Calculated properties

## InAlS3 in R3c, (11-20) surface, 9.5 Å film
PBE results
E_vac − E_CBM: 4.83 eV

## Pb2Rh in #140, neutral Pb-on-Rh antisite defect (Pb(Rh)), 24-atom cell
PBE results
mean density of states in a window of roughly ±0.4 eV centred on E_F: 0.578 states/eV per atom

## TaMoS2Se2 in P-6m2, neutral Se vacancy, 24-atom cell, from the pure elements
rev-vdW-DF2 results
remark: doubtful: it includes the strain energy of another functional's geometry
ΔE_f: 2.80 eV

## CoCu in P63/mmc
PBEsol results
a-axis length: 2.455 Å
lattice parameter c: 8.309 Å
density: 9.379 g/cm3
⟨d_NN⟩: 2.455 Å
minimum atomic pair distance r_min: 2.455 Å

## Zn2HgCd3Se6 in #156
HSE06@PBE results
remark: doubtful
calculated widest band gap in the vicinity of the Fermi level: 0.913 eV

## WTaSSe3 in #156, neutral interstitial Se (Se(i)), 24-atom cell, from the pure elements
PBE+D3(BJ) results
ΔE_f: 2.40 eV

## Zn4Se2TeS in #121
r2SCAN results
average volume per atom: 23.2 Å³/atom

## SnGeSiN4 in #6, neutral Si-on-Ge antisite defect (Si(Ge)) (site 2 of 2), 28-atom cell, from the pure elements
r2SCAN+D3(BJ) results
remark: doubtful: it includes the strain energy of another functional's geometry
ΔE_f: -2.59 eV

## 2H-tungsten ditelluride
rev-vdW-DF2 results
a-axis length: 3.550 Å
lattice parameter c: 14.12 Å
density: 9.464 g/cm3
⟨d_NN⟩: 2.743 Å
mean interlayer spacing ⟨d⟩: 7.059 Å
experiment: WTe2 (orthorhombic, Pmn21): density = 9.43 g/cm³ (298 K)

## rock-salt scandium monosulfide in #225, (110) slab, 3.6 Å film
PBEsol results
surface energy: 1.17 J m⁻²

## TaWMo2N4 in P3m1, neutral N vacancy (next to 1 Mo and 3 W), 32-atom cell
PBEsol results
mean density of states in a window of roughly ±0.4 eV centred on E_F: 0.613 states/eV per atom

## CuAg in #129
LDA results
mean density of states in a window of roughly ±0.2 eV centred on E_F: 0.284 states/eV per atom
mean Fermi speed: 10.79 10⁵ m/s

## WMoTe4 in P-6m2, Al substituting for Mo, 1 in 4
PET-OMat-S (machine-learned potential) results
remark: doubtful: it includes the strain energy of another functional's geometry
ΔE_sub: 1.89 eV

## RuCo in #123, (110) slab, 3.6 Å film
PBE results
vacuum work function: 4.35 eV

## SD-Li2PNO2, P-site Sn (Sn(P)), 1 in 6
PW91 results
total magnetic moment per cell: 1 μ_B
largest single-site spin moment (m_max): 0.207 μ_B

## Cu5Ca in #191
MS2 results
mean density of states in a window of roughly ±0.4 eV centred on E_F: 0.388 states/eV per atom

## CuAu-ordered Ga2AsP in #115
PBE results
average volume per atom: 22.2 Å³/atom

## gamma-lithium aluminate, (001) slab, 4.7 Å film
revPBE+D3(BJ) results
E_vac − E_CBM: 2.36 eV

## SiGe5 in I-4m2, (100) surface, 4.0 Å film, hydrogen-capped
HSE06@PBE results
ionization energy: 5.28 eV

## SnSi3C4 in P3m1, Ge substituting for Si (site 2 of 3), 1 in 12
PBEsol results
ΔE_sub: 1.14 eV

## Zn2HgMgS4 in #156, (11-20) slab, 7.8 Å film
PBEsol results
surface energy: 0.39 J m⁻²

## Ga3In3Se4Te2 in #8, free-standing 2D crystal, 1 layer
PBE+D3(BJ) results
⟨d_NN⟩: 2.569 Å
geometric thickness (center to center of the outermost atoms): 5.401 Å
a-axis length: 4.007 Å
lattice constant b: 20.71 Å

## Zr2S2TeSe, sheet
r2SCAN results
remark: doubtful
E_vac − E_CBM: 4.96 eV

## cubic barium chloride in #225, (111) slab, 8.5 Å film
PBEsol results
ionization energy: 7.11 eV

## CuBa in #194, (10-10) slab, 11.7 Å film
PBE results
vacuum work function: 2.64 eV
experiment: CuBa (P63/mmc): work function = 2.5 eV

## NbFeTe3 in #11, free-standing 2D crystal, 2 layers
LDA results
calculated energy band gap: 0.00 eV

## MgGeO3 (magnesium metagermanate) in #12, (100) slab, 12.4 Å film
PBEsol results
surface energy: 0.36 J m⁻²

## loellingite iron diarsenide, (010) slab, 17.6 Å film
PBE results
remark: doubtful
calculated energy band gap: 0.00 eV
experiment: bulk FeAs2 (Pnnm): band gap = 0.22 eV

## Al3Ga2InN6 in #1, Ga-site Pb (Pb(Ga)) (site 2 of 2), 1 in 4
PBE results
calculated widest band gap in the vicinity of the Fermi level: 0.942 eV
calculated energy separation between the highest filled and lowest empty states: 0.000 eV

## ZnMgSSe in #160, (11-20) slab, 4.0 Å film
r2SCAN results
⟨d_NN⟩: 2.312 Å
film thickness (nucleus to nucleus): 2.639 Å
minimum atomic pair distance r_min: 2.246 Å

## Ge3Si in #160
r2SCAN results
calculated energy band gap: 0.68 eV

## MoSeTe in P21/m
PBE+D3(BJ) results
enthalpy of formation: -0.44 eV atom⁻¹